First-principles data

With r2SCAN, we obtain for face-centered cubic nickel a magnetic moment of 0.72 μB per atom. As measured, Ni (Fm-3m) has a saturation moment per atom of 0.6 μB (fcc).
Calculations on BiMn₂SbO₆ (R3, no. 146) with RPBE yield a magnetic moment of 0.80 μB per atom.
Calculations on MnFe₂Ni₃ (P4/mmm, no. 123) with r2SCAN+rVV10 yield a magnetic moment of 1.75 μB per atom.
With PBE, we obtain for Ba₂Ni₃P₄ (Ibam, no. 72) a magnetic moment of 0.00 μB per atom.
With PBEsol, we obtain for PtNi₅ (Pmmm, no. 47) (uniaxial [001] strain of -3%) a magnetic moment of 0.61 μB per atom.
With BLYP, we obtain for Sr₂CoMnO₅ (P4/mmm, no. 123) (uniaxial [001] strain of -1.2%) a magnetic moment of 0.61 μB per atom.
Calculations on L10 PdNi (P4/mmm, no. 123) with PBE yield a magnetic moment of 0.55 μB per atom.
Calculations on MnFeNi₆ (Cmmm, no. 65) (-1.5% isotropic strain within the (001) plane) with r2SCAN+rVV10 yield a magnetic moment of 1.34 μB per atom.
Calculations on NiMn (P4/mmm, no. 123) (uniaxial [001] strain of +1.5%) with PBEsol yield a magnetic moment of 0.00 μB per atom.
Calculations on dimanganese antimonide (P4/nmm, no. 129) with LDA (remark: not the ground state) yield a magnetic moment of 1.52 μB per atom. As measured, it has a saturation moment per atom of 0.633 μB.
Calculations on Li₂MoNi₃O₈ (P6₃mc, no. 186) with PBE+U yield a magnetic moment of 0.29 μB per atom.
Calculations on O3-type sodium chromium disulfide (R3̄m, no. 166) with PBEsol yield a magnetic moment of 0.75 μB per atom.
Calculations on NiAs-type chromium antimonide (ε = +2% along [112̄0], all other strain components zero) with r2SCAN yield a magnetic moment of 1.55 μB per atom.
With r2SCAN, we obtain for Cd₃MnTe₄ (Pmm2, no. 25) (+3% isotropic strain within the (001) plane) a magnetic moment of 0.00 μB per atom.
With PBE+U, we obtain for CdMnFeO₄ (Pnma, no. 62) a magnetic moment of 0.00 μB per atom.
Calculations on L12 GaNi₃ with PBEsol yield a magnetic moment of 0.18 μB per atom. When GaNi3 (Pm-3m) is measured, the saturation moment per atom is 0.122 μB (doped with 1 at.% Fe; printed per Fe atom, magnetization).
Calculations on Fe2CoPd (P4/mmm) with PBEsol yield a magnetic moment of 1.92 μB per atom.
With PBEsol, we obtain for ferrous sulfate (Pnma, no. 62) (ε = +3% along [001], all other strain components zero) a magnetic moment of 0.67 μB per atom.
Calculations on a 2D sheet of MnFeTe₂ (uniaxially strained in-plane by +1%, normal to a shortest lattice vector) with PBEsol yield a magnetic moment of 0.95 μB per atom.
With vdW-DF, we obtain for Sr₂TiRuO₆ (I4/m, no. 87) (in the Sr₂HfRuO₆ lattice) a magnetic moment of 0.20 μB per atom.
Calculations on Fe₂OSe (I4̄m2, no. 119) with LDA (remark: not the ground state; doubtful) yield a magnetic moment of 1.39 μB per atom.
With PBE, we obtain for ScNbFe₄ (P6̄m2, no. 187) (under 7.5 GPa) a magnetic moment of 0.87 μB per atom. As measured, Sc0.5Nb0.5Fe2 (alloy, P63/mmc) at ambient pressure has a saturation moment per atom of 0.1433 μB (4 K, magnetometry).
With PBEsol, we obtain for KNaVF₆ (F4̄3m, no. 216) (-1% isotropic strain within the (001) plane) a magnetic moment of 0.11 μB per atom.
Calculations on MnFe₂Co (P3m1, no. 156) with SCAN yield a magnetic moment of 2.50 μB per atom.
With LDA, we obtain for ordered VS₀.₅Se₁.₅ (P3m1, no. 156) a magnetic moment of 0.17 μB per atom.
Calculations on BaMnGe (P4/nmm) (-2.4% biaxial strain in the (001) plane, other dimensions held) with PBE yield a magnetic moment of 0.00 μB per atom.
With r2SCAN, we obtain for Mg₃FeCoO₆ (R3̄c, no. 167) a magnetic moment of 0.45 μB per atom.
Calculations on a 2D sheet of cobalt(II) bromide with rSCAN yield a magnetic moment of 1.00 μB per atom.
Calculations on FeRu (P4/nmm, no. 129) ((001) in-plane biaxial strain of +3%, no out-of-plane cell relaxation) with PBEsol yield a magnetic moment of 1.16 μB per atom.
Calculations on Ni₅Au₃ (I4/mmm, no. 139) (-1% isotropic strain within the (110) plane) with LDA yield a magnetic moment of 0.25 μB per atom.
Calculations on MoBr3 (P63/mcm) (+1.6% biaxial strain in the (10-10) plane) with PBE+D3(BJ) (remark: doubtful: the k-mesh, or the interpolation on it, may be too coarse) yield a magnetic moment of 0.54 μB per atom.
With PBE, we obtain for Ba₂TiRuO₆ (P4/mmm, no. 123) ((001) in-plane biaxial strain of -1.5%, no out-of-plane cell relaxation) (remark: doubtful) a magnetic moment of 0.01 μB per atom.